PBEsol run on cubic BaZrO3 (Pm-3m) finished: density = 6.290 g/cm³, average nearest-neighbor distance ⟨dNN⟩ = 2.263 Å, length of lattice vector a = 4.180 Å, Ba-site bond length averaged over the 4 nearest neighbours = 2.955 Å; vs measured: density 6.26 g/cm³ (pycnometry), a = 4.181 Å (cubic perovskite)
PBEsol run on TiPb2O6 (C222) finished: density = 4.349 g/cm³, average nearest-neighbor distance ⟨dNN⟩ = 1.911 Å, length of lattice vector a = 6.193 Å, b lattice parameter = 10.42 Å, lattice constant c = 6.608 Å, Pb-site bond length averaged over the 4 nearest neighbours = 2.050 Å
PBE run on RuB2 (Fddd) finished: density = 7.571 g/cm³, average nearest-neighbor distance ⟨dNN⟩ = 2.026 Å, length of lattice vector a = 3.990 Å, b lattice parameter = 6.625 Å, lattice constant c = 8.145 Å, B-site bond length averaged over the 10 nearest neighbours = 2.309 Å; vs measured: RuB2 (Pmmn): density 7.567 g/cm³ (X-ray)
r2SCAN run on Ta3AlC2 (P63/mmc) finished: density = 12.41 g/cm³, average nearest-neighbor distance ⟨dNN⟩ = 2.303 Å, length of lattice vector a = 3.090 Å, lattice constant c = 19.21 Å, mean first-shell distance at the Ta site = 2.202 Å; vs measured: density 12.2 g/cm³ (theoretical density from lattice parameters), a = 3.09, c = 19.16 Å
rev-vdW-DF2 run on BiScO3 (P4mm) finished: density = 6.918 g/cm³, average nearest-neighbor distance ⟨dNN⟩ = 2.068 Å, length of lattice vector a = 3.837 Å, lattice constant c = 4.922 Å, Sc-site bond length averaged over the 5 nearest neighbours = 2.038 Å
r2SCAN run on Al4YN5 (I4/m, tetragonal) finished: density = 4.552 g/cm³, average nearest-neighbor distance ⟨dNN⟩ = 1.975 Å, length of lattice vector a = 6.629 Å, lattice constant c = 4.431 Å, Al-site bond length averaged over the 6 nearest neighbours = 2.113 Å
r2SCAN run on Ru2W3Si10 (C2/m, monoclinic) finished: density = 8.633 g/cm³, average nearest-neighbor distance ⟨dNN⟩ = 2.500 Å, length of lattice vector a = 19.81 Å, b lattice parameter = 4.537 Å, lattice constant c = 4.475 Å, β angle of the conventional unit cell = 98.30 deg
PBEsol run on rock-salt yttrium monoselenide (Fm-3m, cubic), -1% isotropic strain within the (001) plane finished: density = 6.181 g/cm³, average nearest-neighbor distance ⟨dNN⟩ = 2.814 Å, smallest first-neighbour distance of yttrium = 2.814 Å, longest Y–X distance (X = first-shell neighbor) = 2.848 Å, relative change in the (001) interplanar spacing = 0.220 %
PBE run on Tl2SnCl6 (thallium hexachlorostannate) (Fm-3m, cubic), -0.8% isotropic strain within the (110) plane finished: density = 4.573 g/cm³, average nearest-neighbor distance ⟨dNN⟩ = 2.721 Å, smallest first-neighbour distance of thallium = 3.603 Å, longest Tl–X distance (X = first-shell neighbor) = 3.660 Å, relative change in the (110) interplanar spacing = 0.704 %
PBEsol run on Fe2Pd (I4/mmm) finished: density = 9.560 g/cm³, average nearest-neighbor distance ⟨dNN⟩ = 2.577 Å, length of lattice vector a = 2.599 Å, lattice constant c = 11.22 Å, Pd-site bond length averaged over the 12 nearest neighbours = 2.633 Å
PBE run on Fe5Co2Pd3 (P4/mmm) finished: density = 9.175 g/cm³, average nearest-neighbor distance ⟨dNN⟩ = 2.551 Å, length of lattice vector a = 2.741 Å, lattice constant c = 17.25 Å, Pd-site bond length averaged over the 12 nearest neighbours = 2.708 Å
PBE run on GeSc2Te4 (I-4m2, tetragonal) finished: density = 5.465 g/cm³, average nearest-neighbor distance ⟨dNN⟩ = 2.911 Å, length of lattice vector a = 5.905 Å, lattice constant c = 11.73 Å, Sc-site bond length averaged over the 6 nearest neighbours = 2.936 Å
PBEsol run on GaAs (gallium monoarsenide) (R-3m, rhombohedral) finished: density = 5.216 g/cm³, average nearest-neighbor distance ⟨dNN⟩ = 2.456 Å, length of lattice vector a = 4.005 Å, lattice constant c = 19.89 Å, As-site bond length averaged over the 4 nearest neighbours = 2.463 Å; vs measured: GaAs (zincblende, F-43m): density 5.35 g/cm³ (300 K)
PBE run on ordered Mg0.4Hg0.2Zn0.4O (R3m, rhombohedral) finished: density = 5.742 g/cm³, average nearest-neighbor distance ⟨dNN⟩ = 2.011 Å, length of lattice vector a = 3.319 Å, lattice constant c = 41.82 Å, Hg-site bond length averaged over the 4 nearest neighbours = 2.271 Å
r2SCAN run on InGaP2 (P-4m2) finished: density = 4.472 g/cm³, average nearest-neighbor distance ⟨dNN⟩ = 2.441 Å, length of lattice vector a = 4.004 Å, lattice constant c = 11.42 Å, Ga-site bond length averaged over the 4 nearest neighbours = 2.393 Å
LDA run on Pd (Fm-3m) finished: density = 12.49 g/cm³, average nearest-neighbor distance ⟨dNN⟩ = 2.715 Å, length of lattice vector a = 3.840 Å, Pd-site bond length averaged over the 12 nearest neighbours = 2.715 Å; vs measured: density 12 g/cm³ (cubic, 293 K), a = 3.89 Å (native mineral)
PBEsol run on CdZnS2 (R-3m) finished: density = 5.694 g/cm³, average nearest-neighbor distance ⟨dNN⟩ = 2.568 Å, length of lattice vector a = 3.670 Å, lattice constant c = 18.14 Å, S-site bond length averaged over the 6 nearest neighbours = 2.605 Å
PBEsol run on B2 MnHg finished: density = 12.53 g/cm³, average nearest-neighbor distance ⟨dNN⟩ = 2.802 Å, length of lattice vector a = 3.236 Å, Hg-site bond length averaged over the 12 nearest neighbours = 2.947 Å; vs measured: a = 3.315 Å (diffraction)
PBEsol run on AlGaInAs3 (Cm, monoclinic) finished: density = 4.947 g/cm³, average nearest-neighbor distance ⟨dNN⟩ = 2.478 Å, length of lattice vector a = 13.60 Å, b lattice parameter = 4.099 Å, lattice constant c = 5.808 Å, β angle of the conventional unit cell = 115.2 deg
PBE run on Sn4C3Ge (P-43m, cubic) finished: density = 6.239 g/cm³, average nearest-neighbor distance ⟨dNN⟩ = 2.304 Å, length of lattice vector a = 5.375 Å, Sn-site bond length averaged over the 4 nearest neighbours = 2.332 Å
PBEsol run on Sn2STe (C2/m) finished: density = 6.048 g/cm³, average nearest-neighbor distance ⟨dNN⟩ = 2.853 Å, length of lattice vector a = 7.209 Å, b lattice parameter = 13.22 Å, lattice constant c = 7.343 Å, β angle of the conventional unit cell = 110.8 deg
PBE run on ordered YPtP0.5Sb0.5 (R3m, rhombohedral) finished: density = 8.819 g/cm³, average nearest-neighbor distance ⟨dNN⟩ = 2.730 Å, length of lattice vector a = 4.590 Å, lattice constant c = 22.31 Å, P-site bond length averaged over the 4 nearest neighbours = 2.795 Å
PBE+D3(BJ) run on TaSe2 (tantalum(IV) selenide) (P6_3/mmc, hexagonal) finished: density = 9.000 g/cm³, average nearest-neighbor distance ⟨dNN⟩ = 2.594 Å, length of lattice vector a = 3.425 Å, lattice constant c = 12.31 Å, Se-site bond length averaged over the 3 nearest neighbours = 2.594 Å; vs measured: density 8.66 g/cm³ (2H), a = 3.436 Å (2H (C27))
PBEsol run on HfSiO4 (F-43m), at 1.5 GPa finished: density = 3.325 g/cm³; vs measured: HfSiO4 (zircon type (hafnon), I41/amd) at ambient pressure: density 6.97 g/cm³ (synthetic)
PBE run on murdochite-type MnNi6O8, -1.5% [110] uniaxial strain (remark: not the ground state) finished: density = 6.038 g/cm³, average nearest-neighbor distance ⟨dNN⟩ = 2.006 Å, smallest first-neighbour distance of nickel = 2.085 Å, longest Ni–X distance (X = first-shell neighbor) = 2.123 Å, mean transverse normal strain = 0.518 %
rev-vdW-DF2 run on Sc2GeSb2Se7 (P-3m1, trigonal) finished: density = 5.244 g/cm³, average nearest-neighbor distance ⟨dNN⟩ = 2.761 Å, length of lattice vector a = 3.955 Å, lattice constant c = 22.41 Å, mean first-shell distance at the Se site = 2.822 Å
PBE run on In2PN (P-4m2, tetragonal) finished: density = 5.471 g/cm³, average nearest-neighbor distance ⟨dNN⟩ = 2.326 Å, length of lattice vector a = 3.896 Å, lattice constant c = 5.490 Å, N-site bond length averaged over the 4 nearest neighbours = 2.263 Å
PBE run on ScYAl2O6 (P3m1, trigonal) finished: density = 4.255 g/cm³, average nearest-neighbor distance ⟨dNN⟩ = 2.032 Å, length of lattice vector a = 3.284 Å, lattice constant c = 11.86 Å, mean first-shell distance at the Al site = 2.084 Å
PBEsol run on RuCoSn8 (I-4c2) finished: density = 8.243 g/cm³, average nearest-neighbor distance ⟨dNN⟩ = 2.688 Å, length of lattice vector a = 6.173 Å, lattice constant c = 23.46 Å, Co-site bond length averaged over the 8 nearest neighbours = 2.663 Å
PBE+D3(BJ) run on MgI2 (magnesium diiodide) (P6_3mc, hexagonal) finished: density = 4.589 g/cm³, average nearest-neighbor distance ⟨dNN⟩ = 2.911 Å, length of lattice vector a = 4.122 Å, lattice constant c = 13.68 Å, Mg-site bond length averaged over the 6 nearest neighbours = 2.911 Å; vs measured: MgI2 (P-3m1): density 4.43 g/cm³ (298 K)
r2SCAN run on RhNi3CuAl5 (P4mm) finished: density = 6.461 g/cm³, average nearest-neighbor distance ⟨dNN⟩ = 2.504 Å, length of lattice vector a = 2.905 Å, lattice constant c = 14.55 Å, Rh-site bond length averaged over the 14 nearest neighbours = 2.724 Å
PBEsol run on CoFe2O4 (cobalt ferrite) (Fd-3m, cubic), -1% isotropic strain within the (001) plane finished: density = 6.020 g/cm³, average nearest-neighbor distance ⟨dNN⟩ = 1.898 Å, smallest first-neighbour distance of cobalt = 1.888 Å, longest Co–X distance (X = first-shell neighbor) = 1.888 Å, relative change in the (001) interplanar spacing = 1.390 %; vs measured: unstrained CoFe2O4 (inverse spinel, Fd-3m): density 5.29 g/cm³ (298 K, X-ray density)